monoclinic Ba2BiTaO6; GW (G₀W₀@HSE06); calculated smallest direct gap 3.910 eV; median energy of the optical transitions 8.368 eV [measured: Ba2BiTaO6 (R-3): band gap = 3.2 eV (film, 40 nm, optical absorption)]
layered perovskite Sr2MoO4 [No. 139], uniaxially strained by -1% along [001]; CHGNet 0.3.0 (machine-learned potential); volume 14.9 Å³ per atom
Co4AgIr [P4/mmm]; DFT-PBEsol; formation energy 0.19 eV per atom
InBiSe2 [Cm]; DFT-PBEsol; volume 27.2 Å³ per atom